Simulation summary

Q: What does HSE06 give for RbBaPuCl6 in P-31c?
A: The computed E_gap is 3.70 eV.

Q: What does r²SCAN give for In4IrRh in #123?
A: The computed E_gap is 0.00 eV.

Q: What does HSE06 give for VSe4At in #15?
A: The computed E_gap is 0.00 eV.

When InBiSe3 (alloy, R-3m) is measured, the band gap is 0.85 eV (film, optical).
Task: estimate the GW (G₀W₀@r2SCAN) result for InBiSe3 in #160.
Answer: computed E_gap 1.26 eV

Q: What does HSE06 give for Yb2AsI in #166?
A: The computed E_gap is 0.95 eV.

Q: What does HSE06 give for VInHgCl6 in #5?
A: The computed E_gap is 1.34 eV.

Q: What does r²SCAN give for Zn3Pt4Ti2 in #12?
A: The computed E_gap is 0.00 eV.

Task: estimate the HSE06 result for InNaGeS4 in #63.
Answer: computed E_gap 2.53 eV

Q: What does r2SCAN+rVV10 give for Ca5Ge2As2 in #64?
A: The computed E_gap is 0.19 eV.

Task: estimate the HSE06 result for C26H22N4O6 in P-1.
Answer: computed E_gap 2.67 eV

Task: estimate the r²SCAN result for GaMg2Ba in #129.
Answer: computed E_gap 0.00 eV

Q: What does r²SCAN give for Ni4Hf2ScGe2Si2 in #71?
A: The computed E_gap is 0.00 eV.

Task: estimate the HSE06 result for Bi2La4N2Se in #12.
Answer: computed E_gap 0.00 eV

Task: estimate the HSE06 result for LaMoON2 in P21/c.
Answer: computed E_gap 0.00 eV

Q: What does HSE06 give for CoRbH4 in #12?
A: The computed E_gap is 2.19 eV.

Task: estimate the HSE06 result for ScLaSb2 in #166.
Answer: computed E_gap 0.00 eV